Calculated properties

Calculations on TiLaO2S (#123) with DFT (PBEsol) yield a lowest optical phonon at the zone centre (negative if imaginary) of -124.9 cm⁻¹.

With WC, we obtain for 4H diamond (C) (P63/mmc) a calculated smallest direct gap of 5.301 eV. As measured, C (Fd-3m) has a smallest direct gap of 7.3 eV (ultraviolet reflectance with Kramers-Kronig analysis).

Calculations on Si2CO6 (#5) (6 GPa) with HSE06@PBE yield a calculated smallest direct gap of 9.009 eV.

Calculations on K2RbBiCl6 (Fm-3m) (at 3 GPa) with DFT (PBEsol) yield a lattice constant a of 10.92 Å, a density of 2.988 g/cm³, a mean distance to the nearest neighbour of 2.889 Å, a shortest distance from Rb to its first shell of neighbours of 2.840 Å, a longest distance from Rb to its first shell of neighbours of 2.840 Å and a change in volume of -11.84 %.

Calculations on TiHfPb2O6 (#225) (-2.4% strain applied along the [110] axis) with mBJ yield a hole mass (harmonic mean over directions) of 0.544 m_e.

Calculations on PbGeSi14 (#115) with GFN1-xTB (tight binding) yield a lowest optical phonon at the zone centre (negative if imaginary) of 54.76 cm⁻¹.

With DFT (PBE), we obtain for HfGeZr2O8 (#111) a calculated band gap of 3.81 eV.

With DFT (PBEsol), we obtain for ZnPbS2 (#187) a volume of 25.5 Å³ per atom.

With DFT (PBEsol), we obtain for NiAs-type CrSb (P63/mmc) (at 10 GPa) (remark: without LO-TO splitting) a highest zone-center phonon frequency of 305 cm⁻¹.

Calculations on NiP2O6 (P-31m) with WC (remark: not the ground state) yield a largest spin moment on one atom of 1.629 μB.

With DFT (PBE), we obtain for TiZr2Pb3O9 (#38) (biaxially strained by -3% in the (100) plane) (remark: doubtful) a hole mass (harmonic mean over directions) of 0.759 m_e.

With hybrid DFT (HSE06), we obtain for luzonite-type GaIn3As4 (#215) a calculated smallest direct gap of 0.580 eV. Experimentally, GaIn3As4 (alloy, F-43m) has a band gap of 0.57 eV (13 K, photoluminescence).

With revPBE, we obtain for Ga4N3As (#8) a calculated band gap of 0.00 eV.

With DFT (PBE), we obtain for AlCuTi2 (#65) (+3.6% strain applied along the [100] axis) a density of states within about 0.2 eV of the Fermi level of 1.119 states/eV per atom, a mean Fermi velocity of 2.753 10⁵ m/s, an energy relative to the unstrained cell of 4.967 meV/atom and a uniaxial stress, positive in tension of 2.717 GPa.

Calculations on MgZn4O5 (I-4) with rSCAN (remark: doubtful: it includes the strain energy of another functional's geometry) yield a formation energy of -1.92 eV per atom.

Calculations on Ga3InS4 (#156) with r²SCAN+D3(BJ) yield a volume of 22.6 Å³ per atom.